DFT results

At the r²SCAN level, Ba3Ni2O6 (barium nickel oxide) (space group #139) (remark: the magnetic order is undecided) shows a magnetic moment of 0.00 μB per atom. According to r²SCAN, HfNiAg (space group I4mm) has a magnetic moment of 0.00 μB per atom. According to HSE06+D3, In2SnSe (indium tin selenide) (space group #122) has a magnetic moment of 0.00 μB per atom. According to r²SCAN, Ca2(O2)Cl2 (space group #12) has a magnetic moment of 0.00 μB per atom. At the r²SCAN+rVV10 level, α-diarsenic tritelluride (space group #12) shows a magnetic moment of 0.00 μB per atom. At the r²SCAN level, RuIr4 (space group I4/m) shows a magnetic moment of 0.00 μB per atom. According to r²SCAN, Al4CO4 (space group Cmc21) has a magnetic moment of 0.00 μB per atom. At the r²SCAN level, Mg3ZnN (magnesium zinc nitride) (space group #221) shows a magnetic moment of 0.00 μB per atom. According to r²SCAN, Ga3SiCN3 (space group #6) has a magnetic moment of 0.00 μB per atom. According to r²SCAN+rVV10, kravtsovite (PdAg2S) has a magnetic moment of 0.00 μB per atom. At the PBEsol level, CaCu6Ge2 (calcium copper germanide) (space group #123) shows a magnetic moment of 0.00 μB per atom. According to r²SCAN, SmAuSb2 (samarium gold antimonide) (space group #129) (remark: 4f moments left out) has a magnetic moment of 0.00 μB per atom. According to r²SCAN+rVV10, Ta3Te4 (tantalum telluride) (space group #176) has a magnetic moment of 0.00 μB per atom. At the HSE06 level, xenotime-type scandium orthoarsenate shows a magnetic moment of 0.00 μB per atom. At the r²SCAN+rVV10 level, ordered Cd0.75Zn0.25S (space group #31) shows a magnetic moment of 0.00 μB per atom. At the HSE06 level, Rh2O3(II)-type aluminum(III) oxide shows a magnetic moment of 0.00 μB per atom. At the r²SCAN+rVV10 level, LaBi3Te6 (lanthanum bismuth telluride) (space group #160) shows a magnetic moment of 0.00 μB per atom. At the r²SCAN level, ordered W0.25Mo0.75 (space group #225) shows a magnetic moment of 0.00 μB per atom. At the r²SCAN level, intermetallic Cu7Zn9 (space group #221) shows a magnetic moment of 0.00 μB per atom. At the r²SCANh level, scheelite-type lead tungsten oxide shows a magnetic moment of 0.00 μB per atom. At the r²SCAN level, SrZnGa (space group Imm2) shows a magnetic moment of 0.00 μB per atom. According to HSE06, gadolinium orthotantalate (GdTaO4) (space group #13) (remark: the magnetic order is undecided) has a magnetic moment of 0.00 μB per atom. When GdTaO4 (C2/c) is measured, the saturation moment per atom is 1.147 μB (powder, saturating magnetisation at 2 K and 9 T). According to r²SCAN, intermetallic IrCuAl2 (space group #67) has a magnetic moment of 0.00 μB per atom. At the r²SCAN level, cubic zirconium trialuminide shows a magnetic moment of 0.00 μB per atom.